Formula; Space group; Functional; Result; experiment
orthorhombic LaPS; Imm2, No. 44; GGA-PBE; computed least direct gap 0.32 eV; -
orthorhombic AlScBeS4; Pnma, No. 62; r2SCANh; "computed least direct gap 2.56 eV; density 2.55 g/cm³"; -
cubic RuFeBa2O6; Fm-3m, No. 225; r2SCAN+U; computed least direct gap 1.10 eV; -
SiO2; P63/mmc; GGA-PBE; computed least direct gap 5.50 eV; SiO2 (P42/mnm): optical gap 8.75 eV (single crystal, 290 K, optical absorption threshold)
cubic Na3VO4 (trisodium vanadate); P-43m, No. 215; HSE06 hybrid DFT; computed least direct gap 5.77 eV; -
tetragonal AgAuF4 (silver tetrafluoroaurate); P4/mcc, No. 124; HSE06 hybrid DFT; computed least direct gap 2.63 eV; -
tetragonal ThBa2Se6; I4_1/amd, No. 141; HSE06 hybrid DFT; computed least direct gap 1.10 eV; -
FrAgAt2; P4/nmm; HSE06 hybrid DFT; computed least direct gap 2.33 eV; -
trigonal Cu3CsO2; P-3m1, No. 164; HSE06 hybrid DFT; "computed least direct gap 2.97 eV; density 4.37 g/cm³; energy above competing phases -27 meV/atom"; -
tetragonal ScBaLiP2; I-4m2, No. 119; HSEsol; "computed least direct gap 1.58 eV; density 3.65 g/cm³; energy above competing phases 60 meV/atom"; -
Cu2TeS3; Cc; HSEsol; "computed least direct gap 1.96 eV; computed band gap with spin-orbit coupling 1.68 eV; density 4.96 g/cm³; energy above competing phases 12 meV/atom"; -
monoclinic Cu4Na2S3; C2/m, No. 12; HSE06 hybrid DFT; computed least direct gap 0.78 eV; -
LiV(PO4)F2; P-1; r2SCAN+U; computed least direct gap 1.07 eV; -
Mg5SeS4; R-3m; r2SCANh; "computed least direct gap 4.24 eV; density 3.01 g/cm³; energy above competing phases 11 meV/atom"; -
orthorhombic Lu2Ba2S5; Cmc2_1, No. 36; HSE06 hybrid DFT; computed least direct gap 2.38 eV; -
tetragonal ordered In0.5Al0.5Te; I4/mcm, No. 140; r2SCAN+rVV10; computed least direct gap 0.10 eV; -
monoclinic ZnNa2O2; P2_1/c, No. 14; HSE06 hybrid DFT; computed least direct gap 3.12 eV; -
triclinic CrK2Br4; P-1, No. 2; r2SCAN+rVV10; computed least direct gap 1.28 eV; -
monoclinic ThBiOF5; P2_1/m, No. 11; r2SCAN meta-GGA; computed least direct gap 4.32 eV; -
rhombohedral Fe3CuNa4O8; R-3m, No. 166; r2SCAN+U; computed least direct gap 0.74 eV; -
tetragonal Fe2CuLiTe4; I-42m, No. 121; r2SCAN+rVV10; computed least direct gap 0.70 eV; -
monoclinic RbInSe2 (rubidium indium selenide); C2/c, No. 15; HSEsol; "computed least direct gap 2.56 eV; density 4.52 g/cm³; energy above competing phases -67 meV/atom"; -
orthorhombic LaAsTe; Pnma, No. 62; HSE06 hybrid DFT; computed least direct gap 0.47 eV; -
rhombohedral HgPbO2; R-3m, No. 166; HSE06 hybrid DFT; computed least direct gap 2.71 eV; -